Calculated properties

Formula, Symmetry, Case, Method, Remark, Formation enthalpy [eV per atom], lab value
CaSn₂Se₃, P3̄m1, -, PET-MAD-S 1.6 (machine-learned potential), -, -1.02, -
Hf3Ti3Au2, Pmmm, 1 + 1 superlattice, r2SCAN meta-GGA, -, -0.26, -
HfZrCu2SnSiP2, Pmm2, 1 + 1 superlattice, DFT (PBEsol), -, -0.64, -
Ba₂Mg₄CoPt, C2/m, superlattice with 2/2 periodicity, HSE06 hybrid DFT, doubtful: it includes the strain energy of another functional's geometry, -0.29, -
Sc₂Pt₂Pd₂ZnCd, P4̄m2, superlattice with 2/2 periodicity, DFT (PBEsol), -, -0.85, -
LuLa₃O, Pm3̄m, -, SevenNet-l3i5 (machine-learned potential), -, -1.12, -
Ca₄NiCo₃, Pmm2, -, r2SCAN meta-GGA, doubtful: it includes the strain energy of another functional's geometry, 0.17, -
epsilon carbide (Fe₃C), -, -, SevenNet-l3i5 (machine-learned potential), -, -0.05, "Fe3C (cementite, Pnma): formation enthalpy 21 kJ/mol, or 0.0544 eV/atom"
A15 trivanadium silicide, -, -, PET-OMAD-S (machine-learned potential), -, -0.52, "formation enthalpy -163.3 kJ/mol, or -0.4231 eV/atom (powder, 298.15 K, fluorine bomb combustion calorimetry)"
Sc₂CoNiZn₂, Pmma, superlattice with 1/1 periodicity, MACE-MPA-0 (machine-learned potential), -, -0.36, -
Ta₂Rh₂CuAu, P4mm, superlattice with 1/1 periodicity, mBEEF, doubtful: it includes the strain energy of another functional's geometry, -0.36, -
Co₃Pt, P4/mmm, -, RPA@PBEsol, doubtful: it includes the strain energy of another functional's geometry, -0.06, -